Calculated properties

cotunnite-type ZrO2 by PBE → volume 10.3 Å³ per atom [measured: ZrO2 (P21/c): volume 11.72 Å³/atom (diffraction)]
rhombohedral SrGeSe3 (R32, #155) by PBE → energy of formation -0.67 eV per atom
rhombohedral Al2AsSb (R3m, #160) by LDA → lowest optical phonon at the zone centre (negative if imaginary) 58.76 cm⁻¹
tetragonal CuPt (P4/mmm, #123), at 6 GPa by WC → density of states within about 0.2 eV of the Fermi level 0.894 states/eV per atom, mean Fermi velocity 3.995 10⁵ m/s
trigonal ZnCo3Si5 (P3m1, #156), +1.2% equibiaxial strain in (0001) by PBE → calculated band gap 0.00 eV
TiS2, sheet by PBE → electron affinity 5.73 eV
monoclinic Ge3Si7 (Cm, #8), -2.4% strain along the [010] axis, no transverse cell relaxation by PBE → energy relative to the unstrained cell 6.579 meV/atom, uniaxial stress, positive in tension -4.194 GPa
monoclinic Li4Cl3Br (C2/m, #12), -2.4% equibiaxial strain in (010) by PBE0@PBE → calculated band gap 7.89 eV
tetragonal SnMgO2 (P4mm, #99) by LDA → calculated band gap 1.40 eV
tetragonal PdCoFe2 (P4/mmm, #123), -4.5% equibiaxial strain in (001) by PBE → calculated band gap 0.00 eV
CoNiGe2 (Pmn21), -2% biaxial strain in the (001) plane by PET-OMAD-S (machine-learned potential) → energy relative to the unstrained cell 6.770 meV/atom, mean in-plane stress, positive in tension -4.263 GPa
rhombohedral PbSnCe2O6 (R3, #146), +2% equibiaxial strain in (0001) by PBEsol → energy relative to the unstrained cell 5.629 meV/atom, mean in-plane stress, positive in tension 2.962 GPa
trigonal Mg2CaSb2 (P-3m1, #164) by PBEsol → elastic constant C13 23.21 GPa, elastic constant C33 69.21 GPa, elastic constant C44 29.68 GPa, Poisson's ratio (Hill average) 0.235, longitudinal speed of sound in a polycrystal 4.475 km/s, transverse speed of sound in a polycrystal 2.633 km/s [measured: longitudinal speed of sound 4.33 km/s (polycrystal), transverse speed of sound 2.716 km/s (polycrystal)]
monoclinic Ni7PdSi8 (Pm, #6) by MACE-MPA-0 (machine-learned potential) → shear modulus (Hill average) 70.98 GPa, Young's modulus (Hill average) 185.8 GPa
ZrMoC2 (R-3m) by SCAN → density of states within about 0.2 eV of the Fermi level 0.300 states/eV per atom, mean Fermi velocity 5.264 10⁵ m/s
tetragonal TiCaO2S (P4/mmm, #123), using the CaTiO2Se cell parameters by HSE06 → calculated band gap 2.12 eV
tetragonal TiTaO4 (P-421m, #113) by MACE-MPA-0 (machine-learned potential) → bulk modulus 194 GPa
orthorhombic SnSiO4 (Cmmm, #65), +1.6% equibiaxial strain in (100) by LDA (remark: without LO-TO splitting) → top optical phonon 823 cm⁻¹
tetragonal BiNi2Y5 (I4/mcm, #140) by PBEsol (remark: doubtful: the average over energy may be far from the value at the Fermi level itself, and can even change the other way) → density of states within about 0.4 eV of the Fermi level 1.037 states/eV per atom
calcite-type VBO3 (R-3c, #167) by PET-OMat-S (machine-learned potential) → volume 9.4 Å³ per atom [measured: volume 8.64 Å³/atom (diffraction)]
trigonal ZnMgO2 (P3m1, #156) by PBE (remark: without LO-TO splitting) → top optical phonon 512 cm⁻¹
CaIrO3-type MgNaF3, unrelaxed symmetry: Cmcm by LDA → calculated smallest direct gap 6.640 eV
A15 AuZr3 (Pm-3n, #223) by MACE-MPA-0 (machine-learned potential) → volume 20.6 Å³ per atom [measured: volume 20.64 Å³/atom (diffraction)]
CaSrHf2O6 (P4/mmm), at 10 GPa by PBEsol → volume 12.9 Å³ per atom